DFT results

| crystal | symmetry | system | expt. | theory | remark | result |
|---|---|---|---|---|---|---|
| Mg3BN3 | P63/mmc | +0.75% biaxial strain in the (0001) plane | unstrained Mg3BN3 (P63/mmc): volume = 12.46 Å³/atom (diffraction) | r2SCAN meta-GGA | - | volume 12.5 Å³ per atom |
| AlGaZn2 | C2/m | at 4 GPa | - | HISS | - | calculated band gap 0.00 eV |
| Hg4SSe2Te | Pmm2 | - | - | Stillinger-Weber (force field) | - | lowest optical phonon at the zone centre (negative if imaginary) 40.37 cm⁻¹ |
| B1 strontium monoxide | - | [001]–[110] shear strain: +3.6% | - | DFT (PBEsol) | - | energy relative to the unstrained cell 3.812 meV/atom; shear stress 1.973 GPa |
| Mg2CdZnO4 | I-42m | +2.4% biaxial strain in the (001) plane, other dimensions held | - | DFT (PBEsol) | - | lowest optical phonon at the zone centre (negative if imaginary) 120.9 cm⁻¹ |
| InTi2C MAX phase | - | (10-10) in-plane biaxial strain of +1.2% | - | r2SCAN meta-GGA | - | volume 15.3 Å³ per atom |
| AgEuSeF | P4/nmm | +3% [110] uniaxial strain | unstrained AgEuSeF (P4/nmm): volume = 19.89 Å³/atom (293 K, diffraction) | PET-OMat-S (machine-learned potential) | - | volume 20.3 Å³ per atom |
| Na2GeMoN4 | I-4 | [001] axis strained by +1.6%, remaining dimensions unchanged | - | HSE06 hybrid DFT | - | calculated smallest direct gap 3.044 eV |
| CoIrSrSi2 | I-4m2 | - | - | DFT (PBEsol) | - | energy of formation -0.73 eV per atom |
| InGa2BP4 | R3m | -0.5% biaxial strain in the (0001) plane | - | DFT (PBEsol) | - | energy relative to the unstrained cell 0.538 meV/atom; mean in-plane stress, positive in tension -0.906 GPa |
| ZnBeSe2 | I-42d | - | - | DFT (PBEsol) | without LO-TO splitting | top optical phonon 524 cm⁻¹ |
| In2Cu2Co | P3m1 | at 4 GPa | - | HSE12s | doubtful: the cell isn't fully relaxed | density of states within about 0.2 eV of the Fermi level 0.229 states/eV per atom; spin polarisation near the Fermi level -10.31 %; largest spin moment on one atom 2.037 μB |
| Mg2Y3Ag | P4/mmm | - | - | DFT (PBEsol) | - | calculated band gap 0.00 eV |
| Al3RhRu3Ti | Amm2 | - | - | rSCAN | doubtful: it includes the strain energy of another functional's geometry | energy of formation -0.89 eV per atom |
| Pb2BeSSe2 | P-3m1 | - | - | MACE-MPA-0 (machine-learned potential) | - | lowest optical phonon at the zone centre (negative if imaginary) -183.1 cm⁻¹ |
| GaAl2Zr6C3 | C2/m | (001) in-plane biaxial strain of -1% | - | r2SCAN meta-GGA | - | density of states within about 0.4 eV of the Fermi level 0.358 states/eV per atom; energy relative to the unstrained cell 3.242 meV/atom; mean in-plane stress, positive in tension -3.076 GPa |
| MgCd2S2Te | I-4m2 | - | - | SevenNet-l3i5 (machine-learned potential) | without LO-TO splitting | top optical phonon 302 cm⁻¹ |
| NiSi2 | Fm-3m | +3% uniaxial strain along [110] | - | GFN1-xTB (tight binding) | - | lowest optical phonon at the zone centre (negative if imaginary) 136.3 cm⁻¹ |
| HgLaMg2P3 | P6_3/mmc | +2.4% [11-20] uniaxial strain | - | HSE06 hybrid DFT | - | calculated band gap 0.45 eV |
| Ir6TiHfSc4 | C2/m | - | - | SG4 | - | density of states within about 0.4 eV of the Fermi level 0.484 states/eV per atom; energy of mixing from Sc2HfIr3 and Sc2TiIr3 in the Cmmm structure 4.347 meV/atom |
| LiNbO2 | P63/mmc | +2% biaxial strain in the (10-10) plane | - | HSE06 hybrid DFT | - | calculated smallest direct gap 2.233 eV; energy relative to the unstrained cell 8.336 meV/atom; mean in-plane stress, positive in tension 6.825 GPa |
| Li4Br2IClF4 | Amm2 | - | - | DFT (PBEsol) | - | calculated smallest direct gap 0.975 eV |
| In3CoBa | Pm-3m | constrained to the BaRuIn3 lattice | - | PBEsol+SOC | - | density of states within about 0.2 eV of the Fermi level 0.698 states/eV per atom; largest spin moment on one atom 0.020 μB |
| KCu2VO4 | I-42m | - | - | r²SCAN+rVV10 | - | mean electron mass 1.01 electron masses |